Formula	Space group	System	Theory	Remark	Calculated largest spacing between adjacent energy levels near the Fermi level [eV]	Calculated energy of the lowest unoccupied state relative to the highest occupied state [eV]	experiment
Pt3SSe5	-	sheet	GGA-PBEsol	-	1.460	1.460	-
MgCd4ZnTe6	No. 8	-	revPBE	-	1.057	1.057	-
ordered Ga0.75Al0.25P	No. 115	silicon substituting for phosphorus (SiP) (next to 4 Ga), 1 of 16 replaced	rSCAN	-	1.504	0.000	-
2H beta-gallium(II) selenide	-	-	LDA	-	0.621	0.621	band gap 2.0 eV
Al3PAs2	No. 156	neutral arsenic vacancy (VAs) (site 2 of 2), 54-atom simulation cell	r²SCAN	doubtful: the moment doesn't fit the electron count, so bands are partly filled on this k-mesh	0.844	0.000	-
VBrCl	No. 8	selenium substituting for bromine (Se_Br), 1 of 12 replaced	PBE+D3(BJ)	-	1.029	0.053	-
ordered LiGa0.5Al0.5O2	No. 12	neutral aluminum vacancy (VAl), 32-atom simulation cell	r²SCAN	-	5.109	0.000	-
MoW2S6	-	neutral molybdenum vacancy (VMo) in a sheet, 36-atom simulation cell	r²SCAN	-	0.607	0.397	-
ordered Ge0.3Si0.7	No. 160	phosphorus substituting for germanium (PGe) (site 2 of 3), 1 of 9 replaced	GGA-PBE	-	0.439	0.000	Ge0.3Si0.7 (alloy, amorphous): optical gap 1.5 eV (film, hydrogenated (a-SiGe:H), Tauc plot)
Na4SnO3	No. 1	neutral oxygen vacancy (VO) (site 2 of 3), 32-atom simulation cell	HSE06@PBE	-	1.476	0.966	-
ordered SnS1.5Se0.5	No. 8	neutral sulfur on the selenium site (SSe) (site 2 of 2), 24-atom simulation cell	r2SCAN+rVV10	-	1.432	1.432	-
ordered ScGa0.5Al0.5O3	No. 146	neutral oxygen vacancy (VO) (site 2 of 2), 40-atom simulation cell	HSE	-	3.240	3.240	-
ordered Ge0.25Si0.75	No. 156	-	PBE0@PBE	-	1.510	1.510	-
Mg5ZnSe6	No. 123	indium substituting for zinc (InZn), 1 of 4 replaced	r²SCAN	-	0.525	0.000	-
ordered LiTa0.5Nb0.5O3	No. 146	-	HSE06+D3(BJ)-ATM	-	5.651	5.651	-
ordered AlP0.4As0.6	No. 8	neutral phosphorus vacancy (VP) (site 1 of 2), 30-atom simulation cell	GGA-PBEsol	-	0.699	0.000	-